- SbTe4 in P4/mcc, on the lattice of NbTe4: DFT-PBE mean distance to the closest neighbouring atom 2.915 Å, mean bond length between the Sb site and its 8 nearest neighbours 3.231 Å
- germanium(II) sulfide in Cmcm, #63: DFT (LDA) (remark: doubtful: the gap is so narrow that the bands may be crossed or inverted) theoretical Eg^dir 0.800 eV [measured: GeS (Pnma): smallest direct gap = 1.6 eV (single crystal, room-temperature absorption)]
- Hf₆CN₅ in P3̄m1, #164, +1% uniaxial strain along [1-100], other dimensions held: DFT-PBEsol D(E) averaged from about 0.4 eV below to about 0.4 eV above EF 0.273 states/eV per atom, strain energy Es 1.681 meV atom⁻¹, longitudinal stress in uniaxial tension (+) or compression (−) 4.853 GPa
- AlGa₂PAs₂ in Imm2, #44, +1% biaxial strain in the (001) plane, other dimensions held: mBJ reciprocal of the direction-averaged inverse hole effective mass 0.273 m₀
- Ni3Al4 in C2/m: PW91 theoretical band gap Eg 0.00 eV
- CsCl-type CsI in Pm-3m: DFT-PBE static dielectric constant 9.2 [measured: static permittivity = 6.54 (290 K)]
- L21 InAg₂Sc: revTPSS ΔEf -0.35 eV per atom
- tin(II) oxide in F4̄3m, #216: DFT-HSE06 theoretical band gap Eg 0.00 eV [measured: SnO (P4/nmm): band gap = 0.7 eV (indirect, approximate)]
- W₂S₃Te, 2D form: DFT-PBE electron effective mass 0.45 m₀
- rhombohedral bismuth iron oxide, +1% biaxial strain in the (0001) plane: DFT-PBE (remark: doubtful: the k-points may have missed a band edge, or a crossing of bands) reciprocal of the direction-averaged inverse hole effective mass 3.637 m₀
- ZrNbN₂ in P6̄m2, #187: r2SCAN+SOC (remark: doubtful) average vF 4.225 10⁵ m/s
- tungsten(IV) sulfide in P6₃/mmc, #194, on the lattice of WSe2: rVV10 theoretical band gap Eg 0.53 eV [measured: WS2 (P63/mmc): smallest direct gap = 1.97 eV (roughly, as the A exciton's energy, at an unstated temperature, by spectroscopic ellipsometry, on exfoliated multilayer flakes)]
- Ni₃Pd in P4/mmm, #123, -1.2% uniaxial strain along [110]: MEAM (force field) cell volume per atom 12.0 Å^3/atom
- trigonal lithium metaniobate: DFT (LDA) total energy with respect to the R3̄c structure -25.14 meV atom⁻¹
- PdCo₃ in Imm2, #44, spins ferromagnetic: LAK D(E) averaged from about 0.4 eV below to about 0.4 eV above EF 0.774 states/eV per atom, spin polarization around the Fermi energy -69.49 %, maximum local spin moment 2.055 μB
- Mg2SnGeO6 in R3, +1.6% uniaxial strain along [1-100], other dimensions held: DFT-PBEsol mean distance to the closest neighbouring atom 1.964 Å, shortest Ge nearest-neighbour distance 1.882 Å, maximum distance from Ge to its first-shell neighbors 1.994 Å